Computed values

chalcopyrite AgAlSe2, oxygen atom occupying a selenium lattice site (O_{Se}), 1 in 16 by HSE06 -> calculated maximum gap around the Fermi energy 2.248 eV, calculated HOMO-LUMO gap 2.248 eV; vs experiment: undoped AgAlSe2 (I-42d): band gap 2.55 eV
Hf2AlSi2 (Immm), neutral Al vacancy, 30-atom cell, from the pure elements by HSE06 (remark: doubtful: it includes the strain energy of another functional's geometry) -> E_f 0.43 eV
MgY2Sc (P4mm), (110) surface, 9.9 Å film by PET-OMat-S (machine-learned potential) -> surface energy 0.85 J/m²
niobium copper gallium carbide Nb4CuGaC2 (P-6m2, #187) by PBEsol -> density of electronic states g(E) within roughly 0.2 eV on either side of the Fermi level 0.425 states/eV per atom, arithmetic mean of the Voigt and Reuss shear moduli 102.6 GPa, Hill-averaged Young's modulus 261.9 GPa, C11 338.9 GPa, C12 131.0 GPa, C13 133.0 GPa
Zr3PtNiAuZn3 (P3), neutral Au-on-Zn antisite, 27-atom cell, from the pure elements by PET-OMAD-S (machine-learned potential) -> E_f -0.06 eV
cesium platinum phosphide Cs2PtP2 (C2/c, #15), carbon atom occupying a phosphorus lattice site (C_{P}), 1 in 12 by r²SCAN (remark: doubtful) -> calculated maximum gap around the Fermi energy 0.385 eV
manganese tungsten oxide Mn3WO6 (R3, #146), neutral manganese vacancy (V_{Mn}) (site 2 of 3), 40-atom cell, from the pure elements by AM05 (remark: doubtful: it includes the strain energy of another functional's geometry) -> E_f 0.67 eV
F1 In1 Mo1 O4 (C2/m, #12), tantalum atom occupying a molybdenum lattice site (Ta_{Mo}), 1 in 4 by r²SCAN -> M_tot per cell 1 μ_B, maximum local spin moment 0.324 μ_B